{"compound": "RhMnS4", "space_group": "P21/c", "method": "GGA-PBEsol", "volume per atom [Å³ per atom]": 13.8}
{"compound": "K2SbNbO6", "space_group": "Pmm2", "system": "neutral point defect V(K), supercell of 40 atoms", "method": "r2SCAN+rVV10", "remark": "doubtful: the moment doesn't fit the electron count, so bands are partly filled on this k-mesh", "calculated width of the largest electronic gap close to E_F [eV]": 1.351, "calculated energy gap between occupied and unoccupied states [eV]": 0.000}
{"compound": "MgZnO2", "space_group": "R-3m", "method": "LDA", "volume per atom [Å³ per atom]": 9.2}
{"compound": "CoTe2", "space_group": "P-3m1", "system": "2D form, 2-layer-thick film", "method": "r²SCAN", "work function φ [eV]": 5.09}
{"compound": "SnSiO4", "space_group": "P21/c", "system": "(010)-oriented surface, 6.8 Å thick film", "method": "HSE", "conduction band minimum below the vacuum level [eV]": 5.35}
{"compound": "WMoTe4", "space_group": "Pmma", "system": "neutral point defect V(Te) (next to 2 Mo and 1 W), 24 atoms per supercell, pure elements as reference", "method": "PET-MAD-S 1.6 (machine-learned potential)", "remark": "doubtful: it includes the strain energy of another functional's geometry", "E_form [eV]": 2.62}
{"compound": "LiCu2Sn", "space_group": "P63/mmc", "method": "LDA", "calculated bandgap energy [eV]": 0.00}
{"compound": "ScPb2NbO6", "space_group": "Amm2", "system": "neutral point defect Nb(i), 30 atoms per supercell, pure elements as reference", "method": "GGA-PBEsol", "remark": "doubtful: it includes the strain energy of another functional's geometry", "E_form [eV]": 3.72}
{"compound": "Mo3WO12", "space_group": "P1", "method": "mBJ", "calculated bandgap energy [eV]": 2.22}
{"compound": "HfZrO4", "space_group": "Cmmm", "method": "HSE06@PBE", "calculated bandgap energy [eV]": 5.61}
{"compound": "chalcopyrite CuGaSe2", "system": "(110)-oriented surface, 4.0 Å thick film", "method": "LDA", "valence band maximum below the vacuum level [eV]": 5.74}
{"compound": "wurtzite InSb", "system": "(10-10)-oriented surface, 12.0 Å thick film", "method": "GGA-PBEsol", "calculated bandgap energy [eV]": 0.56, "lab value": "bulk InSb (sphalerite, F-43m): band gap = 0.18 eV (at Γ)"}
{"compound": "ZrCoNiSi2", "space_group": "I-4m2", "system": "point defect Sc(Zr), sublattice concentration 1/5", "method": "GGA-PBEsol", "substitutional energy [eV]": 0.18}
{"compound": "WMo2S6", "space_group": "Cm", "system": "2D form, 2-layer-thick film", "method": "PET-OMAD-S+D3(BJ) (machine-learned potential)", "energy of cleavage [J/m^2]": 0.93}
{"compound": "SnGe4STe4", "space_group": "Cm", "system": "neutral point defect V(Te) (site 1 of 4), 30 atoms per supercell, pure elements as reference", "method": "r²SCAN", "remark": "doubtful: it includes the strain energy of another functional's geometry", "E_form [eV]": 2.09}
{"compound": "AgInSe2", "space_group": "P4/nmm", "method": "GGA-PBEsol", "cell length a [Å]": 3.923, "lattice parameter c [Å]": 11.37, "volumetric mass density [g/cc]": 7.223, "average nearest-neighbour interatomic distance [Å]": 2.731, "separation of the closest pair of atoms [Å]": 2.681, "lab value": "AgInSe2 (chalcopyrite, I-42d): density = 5.82 g/cm³ (298 K)"}
{"compound": "LiCo3O6", "space_group": "C2/m", "method": "GGA-PBEsol", "cell length a [Å]": 4.817, "b [Å]": 8.315, "lattice parameter c [Å]": 5.100}
{"compound": "Li3GdAg4", "space_group": "Im-3m", "method": "GGA-PBEsol", "spin polarisation of the electronic states near the Fermi level [%]": -38.83, "largest single-site spin moment (m_max) [μ_B]": 6.841}
{"compound": "ZrNbN2", "space_group": "P-6m2", "system": "(11-20)-oriented surface, 9.1 Å thick film", "method": "PW91", "electronic DOS in a window of about ±0.2 eV centered on the Fermi energy [states/eV per atom]": 0.554}
{"compound": "Bi2SbTe3", "space_group": "P3m1", "system": "neutral Te-on-Sb antisite (3-fold site), 36-atom cell, from the pure elements", "method": "PET-OMat-S+D3(BJ) (machine-learned potential)", "E_form [eV]": -0.22}
{"compound": "LiAgTe", "space_group": "F-43m", "system": "(110)-oriented surface, 4.6 Å thick film", "method": "GGA-PBEsol", "γ_surf [J/m^2]": 0.27}
{"compound": "NbW2CN2", "space_group": "P-6m2", "system": "neutral point defect V(W), supercell of 24 atoms", "method": "GGA-PBEsol", "avg. 1NN radial relaxation around the defect (+ outward, − inward) [Å]": 0.055, "largest host-atom relaxation distance [Å]": 0.111}
{"compound": "LaMn2Ge", "space_group": "R-3m", "method": "PW91", "electronic DOS in a window of about ±0.4 eV centered on the Fermi energy [states/eV per atom]": 0.896}
{"compound": "LiFe6Si3Ge", "space_group": "R3m", "method": "GGA-PBEsol", "electronic DOS in a window of about ±0.4 eV centered on the Fermi energy [states/eV per atom]": 0.716, "spin polarisation of the electronic states near the Fermi level [%]": -59.61, "largest single-site spin moment (m_max) [μ_B]": 1.546, "enthalpy of mixing ΔH_mix from the R-3m end members LiFe6Ge4 and LiFe6Si4 [meV atom⁻¹]": -0.568}
{"compound": "SnSiC2", "space_group": "P63mc", "method": "PBE0@PBE", "calculated bandgap energy [eV]": 3.10}
{"compound": "Li2PbGeS4", "space_group": "I-42m", "system": "point defect Sb(Ge), sublattice concentration 1/4", "method": "WC", "remark": "doubtful", "total spin moment per cell [μ_B]": 0.001, "largest single-site spin moment (m_max) [μ_B]": 0.000}
{"compound": "SiC", "space_group": "Amm2", "system": "at a (001) biaxial strain of +3%, indices referred to the ordered structure's axes", "method": "GGA-PBEsol", "cell length a [Å]": 3.180, "b [Å]": 6.475, "lattice parameter c [Å]": 8.802}
{"compound": "β-GaS", "space_group": "P63/mmc", "system": "sheet, 3 layers", "method": "LDA", "valence band maximum below the vacuum level [eV]": 6.02, "lab value": "GaS (P63/mmc): ionisation energy = 6.5 eV (ultraviolet photoemission in ultrahigh vacuum)"}
{"compound": "Sc3InN4", "space_group": "Pmmm", "system": "neutral point defect V(N) (site 1 of 3), supercell of 32 atoms", "method": "r²SCAN", "avg. 1NN radial relaxation around the defect (+ outward, − inward) [Å]": 0.083, "largest host-atom relaxation distance [Å]": 0.089}
{"compound": "LiAuF6", "space_group": "R-3", "system": "(10-10) surface, 5.8 Å film", "method": "GGA-PBEsol", "conduction band minimum below the vacuum level [eV]": 7.56}
{"compound": "Hf4Te3Se5", "system": "2D form", "method": "GGA-PBE", "work function φ [eV]": 4.89}
{"compound": "In2Ga2S3Se", "space_group": "P3m1", "system": "neutral point defect S(Se), +1.5% biaxial (0001) strain, 32-atom supercell, elemental reference states", "method": "PBE+D3(BJ)", "E_form [eV]": -0.35}